DFT results

formula, space group, case, theory, remark, result, observed
ZnSiO₃, R32, "+4.5% [112̄0] uniaxial strain, lateral dimensions fixed", rigid-ion Morse (force field), -, "total energy per atom referenced to zero strain 14.61 meV per atom; σ (uniaxial, tension positive) 9.730 GPa", -
HfMn₃Fe₃Ge₆, P2, uniaxial strain ∥ [100]: +2%, DFT (PBEsol), -, "density of states within about 0.4 eV of the Fermi energy 0.711 states/eV per atom; spin polarisation of the electronic states near the Fermi level -26.39 %; maximum spin magnetic moment on a single atom 1.911 μ_B; total energy per atom referenced to zero strain 4.341 meV per atom; σ (uniaxial, tension positive) 5.165 GPa", -
nitratine (NaNO3), R-3c, -1.2% biaxial strain in the (0001) plane, PET-OMAD-S (machine-learned potential), -, total energy per atom referenced to zero strain 0.744 meV per atom; average in-plane stress (tensile positive) -0.791 GPa, -
Ti₄VCN₄, R3m, -, LAK, doubtful: it includes the strain energy of another functional's geometry, formation energy from the elements -1.50 eV per atom, -
alpha-cristobalite-like CO2, P41212, -1.2% biaxial strain in the (001) plane, PBEsol+D3, -, CBM effective mass 1.09 m_0, -
Ba₃Ti₃O₈, C2/m, "+2% [100] uniaxial strain, lateral dimensions fixed", DFT (PBE), -, magnetization M 0.14 Bohr magnetons per atom, -
PbO, Pmn2₁, -, r2SCAN0, -, calculated band-gap energy 3.58 eV, PbO (phase not stated): band gap = 2.0 eV (indirect)
BaFe₂HfO₆, R32, -, revTPSS, doubtful: it includes the strain energy of another functional's geometry, formation energy from the elements -2.03 eV per atom, -
MnCoPd3Ni3, P-4m2, -, SevenNet-l3i5 (machine-learned potential), -, V/N 12.9 Å³/atom, -
Ta2Co, I4/mcm, -, DFT (PBE), -, density of states within about 0.2 eV of the Fermi energy 0.868 states/eV per atom, -
In₂GaAlS₆, P6̄m2, -, GW (G₀W₀@PBE), -, calculated band-gap energy 1.26 eV, -
Au₂ZnSiS₄, I4̄2m, under 6 GPa pressure, PET-OMAD-S (machine-learned potential), -, V/N 18.8 Å³/atom, -
zinc-blende BeSe, F4̄3m, -, r2SCAN+D4, -, compression modulus 82 GPa, bulk modulus = 92 GPa (zincblende)
Sr₂Hf₂O₅Te, I422, under 2 GPa pressure, DFT (PBEsol), -, length of lattice vector a 5.800 Å; c-axis lattice parameter 9.661 Å; ρ 7.560 g/cm³; average nearest-neighbor distance ⟨d_NN⟩ 2.326 Å, -
ErVO₄, I4̄m2, with the lattice vectors of ErTaO₄, DFT (PBEsol), -, "average nearest-neighbor distance ⟨d_NN⟩ 1.955 Å; ⟨d_NN⟩ (V site, 6-fold coordination) 1.954 Å", -
Mg₂CdZn₃O₆, Cm, uniaxial strain ∥ [001]: -2.25%, r2SCAN meta-GGA, -, longest Cd bond length in the first coordination shell 2.173 Å; avg. transverse strain ε_T 0.840 %, -
orthorhombic tridymite (SiO₂), C222₁, (001) plane strained biaxially by +1.5%, DFT (PBEsol), -, total energy per atom referenced to zero strain 0.859 meV per atom; average in-plane stress (tensile positive) 0.928 GPa, -
AuPdSn₂, P3̄1m, under 4 GPa pressure, DFT (PBE), -, V/N 21.4 Å³/atom, -
zircon-type HfSiO₄, -, -, DFT (PBEsol), -, total (electronic + ionic) dielectric constant 11.8, "static permittivity = 9.71 (powder, LCR meter at 1 MHz)"
LiPt₆Zn, P4/mmm, -, DFT (PBE), -, density of states within about 0.2 eV of the Fermi energy 0.682 states/eV per atom, -
CaGd₂O₄, Fd3̄m, -, PBE+U, -, maximum spin magnetic moment on a single atom 6.840 μ_B, -
YIn₄N₅, I4/m, -, DFT (PBEsol), without LO-TO splitting, maximum zone-center phonon frequency (no LO-TO splitting) 536 cm-1, -
La2ScAlO6, R-3, -0.8% biaxial strain in the (0001) plane, SCAN, doubtful, hole eff. mass (directional harmonic avg.) 1.705 m_0, -
TiWO5, Amm2, +2.4% biaxial strain in the (001) plane, DFT (PBEsol), -, longest W bond length in the first coordination shell 1.979 Å; ε_⊥ (normal to the (001) plane) -1.428 %, -
wurtzite AlSb, P63mc, -2.25% uniaxial strain along [0001], revPBE+D3(BJ), -, V/N 28.1 Å³/atom, unstrained AlSb (F-43m): volume = 28.86 Å³/atom (diffraction)
InGaAl₂O₆, Cm, "[001], [010] shear strain component = +2.25%", r2SCAN meta-GGA, -, CBM effective mass 0.32 m_0, -
InAlPAs, Pmm2, (001) plane strained biaxially by -1.5%, PW91, -, total energy per atom referenced to zero strain 3.662 meV per atom; average in-plane stress (tensile positive) -1.521 GPa, -
MgGeO₃, R32, "under biaxial strain of +1.6% in the (112̄0) plane, other dimensions fixed", mBJ, -, CBM effective mass 0.40 m_0, -
TiPt2Se6, P-3m1, -1.2% biaxial strain in the (0001) plane, GFN1-xTB (tight binding), -, calculated band-gap energy 0.00 eV, -
Fe₃Co₄Ni₂Si₃, P3̄m1, -, DFT-LDA, -, magnetization M 1.08 Bohr magnetons per atom, -
RhCo, Pm, -, DFT (PBE), doubtful: it includes the strain energy of another functional's geometry, formation energy from the elements 0.09 eV per atom, -
ZrTiN2Br2, Pmm2, -, PET-OMAD-S+D3(BJ) (machine-learned potential), -, Voigt–Reuss–Hill shear modulus 34.43 GPa; Hill-averaged Young's modulus 84.21 GPa, -